AlB2-type TaB2 in P6/mmm | WC+SOC | calculated band gap Eg: 0.00 eV [experiment: band gap = 0 eV (metallic, no gap)]
Ni6MnBi in R-3m, #166, 2 + 2 superlattice | HSE06 hybrid DFT | calculated band gap Eg: 0.00 eV
La2NiPtGe4 in C2/m, 2 + 2 superlattice | HSE06 hybrid DFT | calculated band gap Eg: 0.00 eV
Nb2CoIrSi2 in P-4m2, #115, 2 + 2 superlattice | DFT-LDA | calculated band gap Eg: 0.43 eV
WBC in P2/m, #10, 1 + 1 superlattice | HSE06 hybrid DFT | calculated band gap Eg: 0.00 eV
CoNiInBi in Pmn21 | GGA-PBEsol | calculated band gap Eg: 0.00 eV
ordered Hf0.5Ti0.5W2N in P4mm, #99, 1 + 1 superlattice | HSEsol | calculated band gap Eg: 0.00 eV
Sc2VPO8 in P2/c, #13, 2 + 2 superlattice | M11 | calculated band gap Eg: 10.40 eV [experiment: ScV0.5P0.5O4 (alloy, I41/amd): band gap = 3.46 eV (295 K, diffuse reflectance)]
Ti3TlN in Pm-3m | r²SCAN-L | calculated band gap Eg: 0.00 eV
Ba3PtPd4Au4 in C2/m, #12, 1 + 1 superlattice | HSE06 hybrid DFT | calculated band gap Eg: 0.00 eV
PbAt2, sheet, two layers, parallel, At over a deeper At | HSE06 hybrid DFT | calculated band gap Eg: 2.48 eV
Ni3GaTe2, nanosheet, two layers, turned 180°, Te over Ga | r²SCAN+rVV10 | calculated band gap Eg: 0.00 eV
ZnSiPSb in Cc, #9 | DD-RSH-CAM | calculated band gap Eg: 1.35 eV
L10 CoPt | DFT-LDA | calculated band gap Eg: 0.00 eV [experiment: CoPt (phase not stated): band gap = 0 eV (metallic, no gap)]
Cd2HfAlPd4 in P4/nmm, #129, 2 + 2 superlattice | HSE06 hybrid DFT | calculated band gap Eg: 0.00 eV
ordered Hf1.5Zr1.5Pt2Ni in Pm, #6, 1 + 1 superlattice | HSE06 hybrid DFT | calculated band gap Eg: 0.00 eV
Hg2SeS in P-4m2, 3 + 3 superlattice | GGA-PBEsol | calculated band gap Eg: 0.00 eV
LiNbFePb in F-43m | rSCAN | calculated band gap Eg: 0.93 eV
NbMoS4 in R-3m, #166, 1 + 1 superlattice | r²SCAN-L | calculated band gap Eg: 0.00 eV
ordered Mo3Mg0.5Cd0.5 in P-4m2, #115, 2 + 2 superlattice | r2SCAN meta-GGA | calculated band gap Eg: 0.00 eV
cubic BaPbO3 in Pm-3m | HSE06 hybrid DFT | calculated band gap Eg: 0.00 eV
NbCoGe in Pnma | optB86b-vdW | calculated band gap Eg: 0.00 eV
TiCoB3 in Cmcm | HISS | calculated band gap Eg: 0.00 eV
MgHf2In in P4/mmm, #123 | HISS | calculated band gap Eg: 0.00 eV
MgMnSe2 in P4/mmm, #123, 3 + 3 superlattice | HSE06 hybrid DFT (remark: not the ground state) | calculated band gap Eg: 1.23 eV
cadmium(II) selenide (CdSe) in Fm-3m, #225 | DFT-LDA | calculated band gap Eg: 0.00 eV [experiment: CdSe (P63mc): band gap = 1.74 eV (300 K)]
ordered Mg0.5Cd0.5Te in P-3m1, #164, 3 + 3 superlattice | GGA-PBEsol | calculated band gap Eg: 0.00 eV
CsAuHgTeSe in Aem2, #39, 1 + 1 superlattice | MS2 | calculated band gap Eg: 1.26 eV
AsPTe2S4 in P1, #1, 1 + 1 superlattice | B3LYP | calculated band gap Eg: 2.02 eV
La4Zn2Al in R-3m, #166 | HSE06 hybrid DFT | calculated band gap Eg: 0.00 eV
SrMg2Sn2 in I4/mmm, #139 | vdW-DF-cx | calculated band gap Eg: 0.00 eV
PbZr3 in I4/mmm, #139 | MS1 | calculated band gap Eg: 0.00 eV [experiment: PbZr3 (A15, Pm-3n): band gap = 0 eV (a metal, no gap)]